Task: estimate the r2SCANh result for Hf3TiO8 in C222.
Answer: calculated E_g^dir 4.325 eV

Task: estimate the RPBE result for KAsO2 in R-3m, No. 166 (remark: without LO-TO splitting).
Answer: highest optical phonon frequency at Γ 412 cm-1

Task: estimate the GW (G0W0@PBE) result for AlB3N2As2 in Pmm2 (at 4 GPa).
Answer: calculated E_g^dir 0.977 eV

Task: estimate the SevenNet-l3i5 (machine-learned potential) result for ZrNb2Mo3Co7 in R3m, No. 160.
Answer: ΔH_f -0.18 eV/atom

Q: What does PBEsol give for Co2Al in P-3m1, No. 164?
A: The volume is 11.1 Å³/atom.

Q: What does PBEsol give for CoPd in P-6m2, No. 187 (+1.5% uniaxial deformation along [0001], cell otherwise fixed)?
A: The ⟨d_NN⟩ is 2.619 Å, the minimum distance from Pd to its nearest neighbors is 2.619 Å and the d_max from Pd to its first coordination shell is 2.653 Å.

Task: estimate the rev-vdW-DF2 result for SiBr3 in C2/m, No. 12 (+2.25% [100]/[010] shear strain) (remark: without LO-TO splitting).
Answer: highest optical phonon frequency at Γ 533 cm-1

Task: estimate the SevenNet-0 (machine-learned potential) result for PdCo2Si6 in P-3m1, No. 164 (remark: without LO-TO splitting).
Answer: highest optical phonon frequency at Γ 410 cm-1

Q: What does WC give for ordered Rb0.5Na0.5BiF4 in P2/m, No. 10?
A: The ΔH_f is -2.73 eV/atom.

Task: estimate the LDA result for ordered Si1.5Ge0.5C in Cm, No. 8 ((001) in-plane biaxial strain of -0.75%).
Answer: average DOS within approximately ±0.4 eV of the Fermi level 0.144 states/eV per atom

When unstrained InSe (gamma (layered), R3m) is measured, the highest zone-centre phonon is 227 cm⁻¹ (Raman).
Q: What does PBE+D3(BJ) give for gamma-InSe in R3m (+1.5% uniaxial strain along [11-20]) (remark: without LO-TO splitting)?
A: The highest optical phonon frequency at Γ is 220 cm-1.

Task: estimate the PBE result for Fe3Co in R-3m, No. 166 (+1% uniaxial deformation along [11-20], cell otherwise fixed) (remark: doubtful).
Answer: average DOS within approximately ±0.2 eV of the Fermi level 1.551 states/eV per atom, degree of spin polarisation around E_F 12.59 % and strain energy 0.937 meV/atom

Task: estimate the GFN1-xTB (tight binding) result for ordered In0.5Ga0.375Al0.125N in P-4, No. 81 (remark: without LO-TO splitting).
Answer: highest optical phonon frequency at Γ 494 cm-1

Q: What does rSCAN give for LiCuBr2 in P4/mmm (remark: doubtful)?
A: The electron band mass is 0.24 m_e.

Q: What does r2SCAN give for Hf3NbO8 in P-4m2, No. 115?
A: The volume is 10.8 Å³/atom.

Task: estimate the r2SCAN+rVV10 result for ordered W0.25Mo0.75Te2 in Pmm2, No. 25 ((010) in-plane biaxial strain of -0.8%).
Answer: hole effective mass (harmonic mean over directions) 0.641 m_e

Q: What does vdW-DF2 give for CdZrO3 in R3c, No. 161?
A: The incompressibility is 144 GPa.

Q: What does rev-vdW-DF2 give for h-BN in P63/mmc (+1.5% uniaxial strain along [0001], other dimensions held)?
A: The strain energy is 0.090 meV/atom and the uniaxial stress (+ tensile, − compressive) is 0.493 GPa.

Task: estimate the rigid-ion Morse (force field) result for ordered Sn0.5Ge0.5O2 in Immm, No. 71.
Answer: energy relative to the ordered Cmmm structure 11.64 meV/atom

Task: estimate the WC result for zinc-blende CdTe (ε_[111] = +0.5%, uniaxial).
Answer: strain energy 0.127 meV/atom and uniaxial stress (+ tensile, − compressive) 0.264 GPa

In experiments on unstrained AlCu (C2/m), the volume is 14.03 Å³/atom (diffraction).
Q: What does PBEsol give for AlCu in R-3m, No. 166 (ε_[0001] = -1.2%, uniaxial)?
A: The volume is 13.3 Å³/atom.

In the lab, SiC (6H, P63mc) shows a band gap of 3.03 eV (0 K, indirect).
Task: estimate the HSE06@PBE result for 10H-SiC in P3m1, No. 156.
Answer: calculated band gap 2.96 eV

Experimentally, SrCoO3 (Pm-3m) has a volume of 11.23 Å³/atom (diffraction).
Task: estimate the PET-OMat-S (machine-learned potential) result for cubic perovskite SrCoO3.
Answer: volume 11.5 Å³/atom

Task: estimate the revTPSS result for MgGeN2 in P2_1/c, No. 14 ((010) in-plane biaxial strain of -2%).
Answer: electron band mass 0.24 m_e

Q: What does LDA give for FeIr2NbO8 in Imm2?
A: The average DOS within approximately ±0.4 eV of the Fermi level is 0.446 states/eV per atom, the degree of spin polarisation around E_F is -20.46 % and the maximum site-projected spin moment is 0.787 Bohr magnetons.

Task: estimate the HSE06@PBE result for Ba3HfSn2O9 in P4/mmm, No. 123 (ε_[110] = -0.5%, uniaxial).
Answer: calculated band gap 3.28 eV

Task: estimate the PBEsol result for Pb3CdSe4 in C2/m (+3% biaxial strain in the (100) plane, other dimensions held).
Answer: electron band mass 0.19 m_e

Task: estimate the PBEsol result for ordered Mg0.5Cd0.5F2 in Cmmm, No. 65 (+1% biaxial (001) strain at constant perpendicular cell length).
Answer: ⟨d_NN⟩ 2.050 Å, minimum distance from Cd to its nearest neighbors 2.228 Å and d_max from Cd to its first coordination shell 2.255 Å

Q: What does PBE give for Mg3GaP in Pm-3m, No. 221?
A: The average DOS within approximately ±0.2 eV of the Fermi level is 0.550 states/eV per atom, the Voigt–Reuss–Hill shear modulus is 19.05 GPa, the aggregate Young's modulus Y (VRH) is 49.42 GPa, the single-crystal elastic constant C11 is 83.76 GPa, the single-crystal elastic constant C12 is 18.97 GPa and the single-crystal elastic constant C44 is 13.16 GPa.

Task: estimate the PBE+D3(BJ) result for CdSnP2 in R3m (-2.4% uniaxial strain along [1-100]).
Answer: average DOS within approximately ±0.2 eV of the Fermi level 0.124 states/eV per atom

Task: estimate the HSE06@PBE result for YAlO3 in R32, No. 155.
Answer: calculated band gap 6.21 eV

Task: estimate the PBEsol result for CoNiSi4 in R-3m, No. 166 (ε_[0001] = +1.5%, uniaxial).
Answer: volume 12.8 Å³/atom